DFT-PBEsol gives CdSnCl6 in R-3 a volume per atom of 24.3 A^3/atom. SevenNet-l3i5 (machine-learned potential) predicts that Sc2LiGa2 in P4/mbm (remark: doubtful: it relaxed to a cell whose proportions differ from the given one's by over 8%) has a volume per atom of 19.7 A^3/atom. DFT-r2SCAN gives AlO6SbZn2 in R3, no. 146 a volume per atom of 10.1 A^3/atom. DFT-r2SCAN gives Br4CsIn2Rb in P1, no. 1 a volume per atom of 40.5 A^3/atom. Experimentally, unstrained O3SnSr (Pnma) has a volume of 13.07 Å³/atom (diffraction). SG4 gives cubic O3SnSr in Pm-3m, no. 221 ((111)-plane biaxial strain: -1.5%) a volume per atom of 13.2 A^3/atom. DFT-PBEsol predicts that CoFe3Ni7Pt in Pmmm, no. 47 has a volume per atom of 11.1 A^3/atom. DFT-PBEsol predicts that Cd2Mg6S9Te3Zn4 in Pm, no. 6 has a volume per atom of 24.0 A^3/atom. GFN1-xTB (tight binding) gives NbSSe7W3 in P3m1, no. 156 (external pressure of 1.5 GPa) a volume per atom of 17.8 A^3/atom. r2SCAN+D3(BJ) gives HfSe6SnZr in R-3, no. 148 (ordering with R-3 symmetry, 0% of pairs unlike) a volume per atom of 25.9 A^3/atom. DFT-r2SCAN gives ZnHfO3 in R-3 (at 6 GPa) a volume per atom of 11.1 A^3/atom. PET-OMat-S (machine-learned potential) gives Pb5S3SnTe3 in Cm, no. 8 a volume per atom of 31.6 A^3/atom. DFT-PBEsol predicts that B4Mo3 in Immm, no. 71 has a volume per atom of 9.5 A^3/atom. DFT-r2SCAN predicts that Sc4ZrFe5 in P4/mmm (at 4 GPa) (remark: doubtful: the run may have ended in a false, metastable or unconverged electronic or spin state) has a volume per atom of 15.6 A^3/atom. DFT-PBEsol gives Ba3Cu2O6Sr in C2, no. 5 a volume per atom of 16.0 A^3/atom. DFT-r2SCAN gives Ga3Al3P4Sb2 in P3m1 a volume per atom of 23.2 A^3/atom. MACE-MPA-0 (machine-learned potential) predicts that BiSbTe2O7 in C2 has a volume per atom of 17.7 A^3/atom. MACE-MPA-0 (machine-learned potential) predicts that MnFe2Co4Pt2 in P3m1 (-1% biaxial strain in the (0001) plane) has a volume per atom of 12.6 A^3/atom. rev-vdW-DF2 predicts that HfZrSTeSe2 in Pm (-0.75% biaxial strain in the (100) plane) has a volume per atom of 25.6 A^3/atom. As measured, C5H4O3 (P21/c) at ambient pressure has a volume of 9.97 Å³/atom (120 K, diffraction). HSE06+D3 gives C5H4O3 in P21/c, no. 14 (external pressure of 4 GPa) a volume per atom of 8.3 A^3/atom. DFT-r2SCAN predicts that FeTa5 in Cmmm, no. 65 (AFM, alternating (001) planes) has a volume per atom of 16.8 A^3/atom. DFT-PBEsol gives LuSbY in P4/nmm, no. 129 a volume per atom of 26.3 A^3/atom. TM gives AlTi4W5 in P4/mmm, no. 123 a volume per atom of 15.6 A^3/atom. DFT-PBEsol predicts that S3SrY2 in P-3m1, no. 164 (ordering with P-3m1 symmetry, 33% of pairs unlike) has a volume per atom of 22.0 A^3/atom. DFT-PBEsol gives AuPd2V in P4/mmm, no. 123 a volume per atom of 14.7 A^3/atom.